A neutral tellurium-site vacancy (V_{Te}) (site 1 of 3) in MoW3Se2Te6 (space group P-6m2) (supercell size: 36 atoms, reference: pure elements) was studied in r²SCAN+rVV10, where its formation energy equals 2.6 eV. Ruthenium substituting for gallium (Ru_{Ga}) (site 2 of 2) in Ga4CaO7 (space group C2/c) (sublattice concentration 1/16) was studied in HSE (remark: doubtful: differences from other cells or methods may come from unequal k-meshes, smearings or other settings), where its largest local spin magnetic moment μ_spin equals 0.621 μB. Neutral antisite iridium on the indium sublattice (Ir_{In}) in In2ZnIr (space group P63/mmc) (supercell size: 32 atoms, reference: pure elements) was studied in HSE (remark: doubtful: it includes the strain energy of another functional's geometry), where its formation energy equals 0.5 eV. Ba2Sr2SeTe3 (space group Cmmm) was studied in HSE, where its computed energy band gap equals 2.4 eV. A neutral hafnium-site vacancy (V_{Hf}) (site 4 of 5) in ZrHf5N4O6 (space group Cm) (32 atoms per supercell) was studied in AM05, where its M_tot per cell equals 4 μB and its largest local spin magnetic moment μ_spin equals 1.197 μB. Within r²SCAN, a GaAuMg2Se4(100) slab (space group I-42m) (film thickness 8.9 Å) is found to have a conduction band minimum below the vacuum level of 4.6 eV. A 2D slab of Ni2TaTe2 (space group Pnma) (2L) was studied in HSE06+D3(BJ), where its workfunction equals 4.5 eV. Measurements on CaNb2O6 (Pbcn) find a volume of 12.41 Å³/atom (diffraction). CaNb2O6 (space group P-31m) was studied in MACE-MPA-0 (machine-learned potential), where its volume equals 14 Å^3/atom. Within r²SCAN, a (110)-oriented slab of InSb (thickness of about 8 Å, with substitution of the outermost Sb by As) is found to have an electronic density of states near the Fermi level (within about 0.2 eV) of 1.016 states/eV per atom. The (010) surface of Sc6O5 (space group C2/m) (9.4 Å film) was studied in HSE, where its electronic density of states near the Fermi level (within about 0.2 eV) equals 0.455 states/eV per atom. Within r²SCAN, a LaLuO2(11-20) slab (space group R-3m) (film thickness 5.1 Å) is found to have a workfunction of 2.9 eV. As measured, Al2O3 (C2/m) has a band gap of 7.4 eV (θ). theta-Al2O3 (space group C2/m) was studied in B1WC, where its computed widest band gap in the vicinity of the Fermi level equals 6.289 eV and its computed HOMO-LUMO energy gap ΔEHL equals 6.289 eV. The (010) surface of Cs3NaTe4 (space group Immm) (12.9 Å film) was studied in HSE, where its computed energy band gap equals 0.8 eV. Within GGA-PBEsol, Ba2NH (space group R3m) is found to have a computed widest band gap in the vicinity of the Fermi level of 1.361 eV and a computed HOMO-LUMO energy gap ΔEHL of 1.361 eV. A neutral nickel-site vacancy (V_{Ni}) (6-fold site) in GaNi5Se8 (space group I-4m2) (28 atoms per supercell) was studied in HSE03, where its electronic density of states near the Fermi level (within about 0.4 eV) equals 0.502 states/eV per atom. Within TM, ZrHf3O8 (space group P-42m) (remark: doubtful: it includes the strain energy of another functional's geometry) is found to have a ZrO2–HfO2 mixing energy (P4/nbm endmembers as reference) of 1.742 meV atom⁻¹.